Within DFT-r2SCAN, α-yttrium disilicate (uniaxial strain ε = -0.5% along [001]) is found to have a computed smallest direct gap of 5.600 eV.

MnNi2Al3 [P4/mmm, tetragonal] was studied in WC, where its density of states within about 0.4 eV of the Fermi level equals 0.460 states/eV per atom and its largest spin moment on one atom equals 2.251 μB.

VAu2 [Immm, orthorhombic] was studied in WC (remark: not the ground state), where its computed band gap equals 0.00 eV.

C5H5Cl3Ti [P21/m] (at 2 GPa) was studied in rVV10, where its volume equals 12.5 Å³/atom. Measurements on C5H5Cl3Ti (P21/m) at ambient pressure find a volume of 14.71 Å³/atom (296 K, diffraction).

Within DFT-HSE06, PtZnC4N4 [P42/mcm, tetragonal] (under an applied pressure of 3 GPa) is found to have a computed band gap of 5.06 eV.

Within DFT-HSE06, Hf2CrMn [Fm-3m, cubic] is found to have a density of states within about 0.2 eV of the Fermi level of 0.200 states/eV per atom, a spin polarisation near the Fermi level of -62.42 %, a shear modulus (Hill average) of 81.58 GPa, a Young's modulus (Hill average) of 203.5 GPa, an elastic constant C11 of 259.5 GPa and an elastic constant C12 of 71.41 GPa.

BaCa2Al2Ga2 [R-3m, rhombohedral] was studied in PET-OMat-S (machine-learned potential), where its shear modulus (Hill average) equals 26.06 GPa, its Young's modulus (Hill average) equals 61.59 GPa, its elastic constant C11 equals 83.78 GPa, its elastic constant C12 equals 15.49 GPa, its elastic constant C13 equals 17.54 GPa and its elastic constant C33 equals 38.86 GPa.

A 2D sheet of WMoS3Se (uniaxial strain ε_yy = -2%, y in-plane and ⊥ shortest lattice vector) was studied in revTPSS (remark: doubtful), where its electron effective mass equals 0.44 m_e.

Ba2ScBiTi2O9 [Cmmm] was studied in DFT-HSE06, where its formation energy equals -2.92 eV/atom.

C8Br8O2Te2 [P-1] was studied in HSE06+D3, where its computed smallest direct gap equals 1.685 eV.

Within DFT-HSE06, Ba6Bi3N2 [I4/mmm, tetragonal] (uniaxial strain ε = -1% along [110]) (remark: doubtful: it relaxed to a cell whose proportions differ from the given one's by over 8%) is found to have a volume of 37.4 Å³/atom.

Within DFT-PBEsol, cubic double perovskite barium magnesium tungstate is found to have a density of 7.311 g/cm³, a mean distance to the nearest neighbour of 2.135 Å, a lattice constant a of 8.072 Å and a mean distance from the Mg site to its 6 nearest neighbours of 2.102 Å. In the lab, it shows a = 8.098 Å.

Within r²SCAN+D3(BJ), MgAs4Se8 [C2/m, monoclinic] (remark: doubtful: the cells may differ in a second way, such as a distortion that only some of them made, so their differences needn't come from the stated change) is found to have a formation energy of -0.17 eV/atom.

Sn2S3Se [P-1, triclinic] (-3.6% equibiaxial strain in (001), other strain components zero) was studied in TM, where its computed smallest direct gap equals 0.709 eV.

Within DFT-HSE06, SrCaSnPbTe4 [P2/m, monoclinic] (under uniaxial strain of +3% in the [010] direction, other dimensions fixed) is found to have an electron effective mass of 0.21 m_e.

MgSn2I6 [C2/m, monoclinic] was studied in DFT (LDA), where its electron effective mass equals 0.43 m_e.